First-principles data

Formula; Space group; System; Method; Result; experiment
SnMg6S4Te3; #71; +0.5% biaxial strain in the (001) plane; PET-OMAD-S+D3(BJ) (machine-learned potential); "ΔE vs. the undeformed cell 0.369 meV/atom; avg. in-plane stress (+ = tension) 0.598 GPa"; -
WSnO5; #8; at 5 GPa; PBEsol; atomic volume 12.3 Å³/atom; -
SnTa; #194; -; optB88-vdW; "density of states N(E) averaged over approximately EF ± 0.2 eV 1.136 states/eV per atom; avg. Fermi velocity vF 2.974 10⁵ m/s"; -
Pd2Pt3; R-3m; -; MACE-MPA-0 (machine-learned potential); bulk modulus 213 GPa; -
V2NbTiN4; #156; -3% biaxial strain in the (0001) plane; PBE; "density of states N(E) averaged over approximately EF ± 0.2 eV 0.494 states/eV per atom; ΔE vs. the undeformed cell 37.29 meV/atom; avg. in-plane stress (+ = tension) -19.17 GPa"; -
beta-disodium disulfide; -; -0.5% biaxial strain in the (0001) plane; PBE; "ΔE vs. the undeformed cell 0.249 meV/atom; avg. in-plane stress (+ = tension) -0.362 GPa"; -
NiAs-type MoN; P63/mmc; -0.8% biaxial strain in the (11-20) plane; SevenNet-l3i5 (machine-learned potential); atomic volume 10.1 Å³/atom; unstrained MoN (P63mc): volume 10.01 Å³/atom (diffraction)
FeTaO4; P2/c; -; HSE06; magnetization M 0.83 μB/atom; -